δ-GaSe, [11-20] axis strained uniaxially by -2% by GW (G0W0 from PBEsol) → calculated E_g^dir 2.083 eV; vs experimental value: GaSe (P63mc): band gap = 2.3 eV (film, 3 layers, 77 K, scanning tunnelling spectroscopy)
SnPbS4 (space group P21/c) by LC-ωPBE → calculated energy gap 4.8 eV
MgCd2ZnS4 (space group No. 6) by GGA-PBEsol → V/N 23 A^3/atom
TaTi2Mo5 (space group No. 139) by r²SCAN → room-temperature resistivity 13 μΩ cm
Ca2AuCuP2 (space group No. 187) by HSE (remark: doubtful) → calculated E_g^dir 0.307 eV
delta′-NbN (space group No. 194), at 2.5 GPa by LDA → density of states N(E) averaged over approximately E_F ± 0.2 eV 0.199 states/eV per atom, mean magnitude of the group velocity on the Fermi surface 4.918 10⁵ m/s
Nb4ZnSiC2 (space group No. 187), lattice parameters set to Nb4ZnAlC2 values by LDA → density of states N(E) averaged over approximately E_F ± 0.2 eV 0.512 states/eV per atom
AuAlSe2 (space group P-4m2) by r2SCAN+rVV10 (remark: doubtful: the gap is so narrow that the bands may be inverted) → direction-averaged hole mass m_h (harmonic mean) 0.141 m_0
SnGe2C (space group No. 160), at 6 GPa by GGA-PBEsol → density of states N(E) averaged over approximately E_F ± 0.2 eV 0.084 states/eV per atom
Cu2Ga3 (space group P-3m1) by LDA → calculated energy gap 0.0 eV
InNbF6 (space group No. 225) by GGA-PBEsol → elastic stiffness constant C44 0.51 GPa, Hill-averaged Poisson ratio 0.402
IrSnTe4 (space group No. 12), +4.5% strain along [001], no Poisson relaxation by r²SCAN → lowest ω_opt(Γ) (< 0 if imaginary) 61.05 1/cm
LaZr3 (space group No. 25) by r2SCAN+D3(BJ) → V/N 25 A^3/atom
CsCo2P2 (space group No. 139), [001] axis strained uniaxially by -0.8% by HSE → density of states N(E) averaged over approximately E_F ± 0.2 eV 0.191 states/eV per atom, energy difference ΔE with respect to the unstrained lattice 0.313 meV per atom, uniaxial tensile stress (negative in compression) -0.657 GPa
NaAgGa2S2Te2 (space group No. 5) by DD-RSH-CAM → calculated energy gap 2.6 eV
IrN2 (space group P21/c), -2.4% biaxial strain in the (010) plane by CHGNet 0.3.0 (machine-learned potential) (remark: doubtful; without LO-TO splitting) → highest optical phonon frequency at Γ 839 1/cm